Formula, Space group, System, observed, Method, Result
Ba3H5I, "R3m, rhombohedral", -, -, r2SCAN+rVV10, energy of formation -0.88 eV/atom
tetragonal inverse spinel zinc germanate, -, -, Zn2GeO4 (R-3): volume = 13.41 Å³/atom (diffraction), r2SCAN, volume 10.4 Å³/atom
FeAl3 (iron trialuminide), "P42/mnm, tetragonal", "(111) surface plane, non-spin-polarized", -, r2SCAN, surface energy 1.86 J/m2
Hf2Si (dihafnium silicide), "I4/mcm, tetragonal", (321) surface plane, -, LDA, surface energy 2.62 J/m2
Ta6Mo5Fe, "Immm, orthorhombic", (123) surface plane, -, r2SCAN, surface energy 2.85 J/m2
Ruddlesden-Popper strontium orthotitanate, -, potassium dopant on a strontium site, -, "the study of a defect (r2SCAN, against HSE06's band edges, with one trapped carrier's self-interaction removed)", "defect's formation energy in mid-gap, under the growth that favours it 0.57 eV; defect's formation energy in mid-gap on its cheapest site, under the growth that favours it 0.57 eV"
TiNbIr2, "P4/mmm, tetragonal", -, -, r2SCAN, theoretical band gap 0.00 eV
NiSn3, "P63/m, hexagonal", -, -, r2SCAN+rVV10, net moment 0.00 μB/atom